Calculated properties

1. rhombohedral Ni2Cu2Zn3Ge(01-18) surface (space group R-3m): r2SCAN meta-GGA (remark: on (01−18), next to Cu and Ni) E_ads(dissociated H2, adjacent fragments, r2SCAN) -0.16 eV
2. WFe6Ga2 (space group P-31m): r2SCAN meta-GGA ρ_calc 9.65 g/cm3, energy above the lowest-energy combination of other phases 116 meV atom⁻¹, cohesive energy (E_coh) 4.62 eV/atom, Fermi-level density of states 0.50 per eV per atom
3. hexagonal Pt6ZnGa5 (space group P-62m): DFT (PBEsol) volume 16.6 Å^3/atom
4. Ca5Ta4O15 (space group P-3m1), (0001) surface: r2SCAN meta-GGA surface energy σ 1.16 J m⁻²
5. tetragonal ThTiO4 (space group I4_1/a): r2SCAN meta-GGA ΔE_f -3.74 eV/atom
6. rhombohedral K3Bi3SnS8 (space group R-3m): r²SCAN+rVV10 ρ_calc 4.45 g/cm3, energy above the lowest-energy combination of other phases 12 meV atom⁻¹, cohesive energy (E_coh) 3.42 eV/atom
7. VWO5 (space group P-1): r²SCAN+U ΔE_f -2.30 eV/atom
8. MgTiGe3O9 (space group P-1): r2SCAN meta-GGA volume 9.8 Å^3/atom
9. TaNb2O6 (space group P42/mnm): DFT (PBEsol) ΔE_f -2.64 eV/atom
10. trigonal Ge2TeO6(11-20) surface (space group P31m): r²SCAN+D4 surface energy σ 0.92 J m⁻²
11. monoclinic LuWO4(010) surface (space group P2/c): r²SCAN+U E_ads(H) on an anion -0.22 eV
12. rhombohedral KPa2ScP4 (space group R-3m): r2SCAN meta-GGA bulk elastic modulus 70 GPa
13. NiCuZn2 (space group P4/mmm): r2SCAN meta-GGA magnetization M 0.00 μ_B/atom
14. orthorhombic Nd5NiBi2 (space group Pbam): r2SCAN meta-GGA (remark: 4f moments left out; the magnetic order is undecided) magnetization M 0.06 μ_B/atom
15. tetragonal NiPd5Pt2 (space group P4/mmm): r2SCAN meta-GGA volume 14.5 Å^3/atom
16. Mn2FeAl4Si2 (space group I4/mmm): r2SCAN meta-GGA shear elastic modulus 148 GPa, Young's modulus (Y) 348 GPa
17. orthorhombic copper metasilicate (space group Pmma): r²SCAN+rVV10 shear elastic modulus 30 GPa, Young's modulus (Y) 78 GPa
18. trigonal Ta3In2C2 (space group P-3m1): r2SCAN meta-GGA ρ_calc 12.14 g/cm3, cohesive energy (E_coh) 6.74 eV/atom, Fermi-level density of states 0.36 per eV per atom
19. cubic Nb15Mn16Be(331) surface (space group Fm-3m), ISPIN = 1: r2SCAN meta-GGA surface energy σ 3.10 J m⁻²
20. orthorhombic Na2Si5O11 (space group Cmc2_1): HSE06 hybrid DFT calculated band gap E_g 6.68 eV
21. orthorhombic CaSn2O5(110) surface (space group Cmcm): r2SCAN meta-GGA VBM depth below vacuum 6.37 eV
22. CrCoB (space group Pnma), (210) surface: r2SCAN meta-GGA E_vac − E_F 4.82 eV
23. orthorhombic K2Zn2Al7P9 (space group Imm2): r²SCAN+rVV10, for its lowest face specific surface energy 0.30 J m⁻², ionization potential of the surface 1.85 eV
24. orthorhombic TiTa3Si2 (space group Cmmm): r2SCAN meta-GGA volume 15.8 Å^3/atom
25. ZnBe2Te3 (space group Cc): r2SCAN meta-GGA magnetization M 0.00 μ_B/atom
26. trigonal AlGeTe (space group P-3m1): r²SCAN+D4 shear elastic modulus 20 GPa, Young's modulus (Y) 48 GPa
27. hexagonal Sc2Zr3Pb2B8 (space group P-6m2): DFT (PBEsol) ρ_calc 7.35 g/cm3, energy above the lowest-energy combination of other phases 47 meV atom⁻¹, Fermi-level density of states 0.24 per eV per atom
28. hexagonal niobium diselenide (space group P6_3/mmc): r²SCAN+rVV10 interlayer sliding barrier 2.75 meV Å⁻², barrier height for layer gliding (at the higher-barrier gap where there are two) 2.75 meV Å⁻²
29. orthorhombic platinum diantimonide (space group Pnnm): r²SCAN+rVV10 volume 23.6 Å^3/atom; vs experiment: PtSb2 (Pa-3): volume = 22.28 Å³/atom (diffraction)
30. Cd8TeS15 (space group R3), (01-11) surface: r²SCAN+rVV10 surface energy σ 0.54 J m⁻²
31. tetragonal BeAl2SiN4 (space group I-42m), interstitial Cu: r²SCAN, against HSE06's band edges deepest defect transition level, from the nearer of the VBM and CBM 1.32 eV
32. monoclinic hafnium tungstate (space group C2/c): r2SCAN meta-GGA magnetization M 0.00 μ_B/atom